{"formula": "Cs2TiSnMo2O8(AsO4)2", "sg": "P-1", "xc": "r2SCAN", "bulk modulus B0 [GPa]": 19}
{"formula": "TiBeGe", "sg": "P6_3/mmc", "xc": "PBEsol", "bulk modulus B0 [GPa]": 135}
{"formula": "NbIr2B2", "sg": "R3m", "xc": "r2SCAN", "bulk modulus B0 [GPa]": 263}
{"formula": "Zn2TeS", "sg": "Cm", "xc": "r2SCAN", "bulk modulus B0 [GPa]": 61}
{"formula": "Ca2Bi2Te5", "sg": "P-3m1", "xc": "r2SCAN+rVV10", "bulk modulus B0 [GPa]": 32}
{"formula": "Ba10Au5Al", "sg": "Fmm2", "xc": "r2SCAN", "bulk modulus B0 [GPa]": 22}
{"formula": "scandium carbodiimide (Sc2(CN2)3)", "sg": "R-3c", "xc": "r2SCAN+rVV10", "bulk modulus B0 [GPa]": 87}
{"formula": "Y6WO12", "sg": "R-3", "xc": "r2SCAN", "bulk modulus B0 [GPa]": 156}
{"formula": "PaTcGe", "sg": "Pnma", "xc": "PBEsol", "bulk modulus B0 [GPa]": 159}
{"formula": "molybdic oxide (MoO3)", "sg": "R-3c", "xc": "r2SCAN", "bulk modulus B0 [GPa]": 54}
{"formula": "TiNbN", "sg": "P4/mmm", "xc": "PBEsol", "bulk modulus B0 [GPa]": 215}
{"formula": "tungsten sulfide selenide (WSeS)", "sg": "P-3m1", "xc": "r2SCAN+rVV10", "bulk modulus B0 [GPa]": 56}
{"formula": "tetragonal lanthanum orthovanadate", "sg": "I4_1/amd", "xc": "r2SCAN", "bulk modulus B0 [GPa]": 115, "measured": "LaVO4 (I41/amd): bulk modulus = 93 GPa (nanostructure, high-pressure XRD)"}
{"formula": "K2IrVO6", "sg": "Fm-3m", "xc": "r2SCAN", "bulk modulus B0 [GPa]": 191}
{"formula": "KNaGa2Sb8", "sg": "Pmn2_1", "xc": "r2SCAN+rVV10", "bulk modulus B0 [GPa]": 27}
{"formula": "TiFe3Co8Al4", "sg": "Pm-3m", "xc": "r2SCAN", "bulk modulus B0 [GPa]": 198}
{"formula": "Mg7NiO8", "sg": "P4/nmm", "xc": "r2SCAN+U", "bulk modulus B0 [GPa]": 171}
{"formula": "Mg2HgIn2SnGe2P8", "sg": "P-4", "xc": "r2SCAN", "bulk modulus B0 [GPa]": 69}
{"formula": "chalcopyrite BeSiAs2", "xc": "r2SCAN", "bulk modulus B0 [GPa]": 84}
{"formula": "MnBe6C2N2", "sg": "R-3m", "xc": "r2SCAN", "bulk modulus B0 [GPa]": 202}
{"formula": "In3SnSi4O14", "sg": "P2", "xc": "r2SCAN", "bulk modulus B0 [GPa]": 153}
{"formula": "Sr3Ti3O8", "sg": "Cmmm", "xc": "r2SCAN", "bulk modulus B0 [GPa]": 167}
{"formula": "Be5Si3", "sg": "P3m1", "xc": "PBEsol", "bulk modulus B0 [GPa]": 76}
{"formula": "RbKPdP2", "sg": "Cmcm", "xc": "r2SCAN+rVV10", "bulk modulus B0 [GPa]": 29}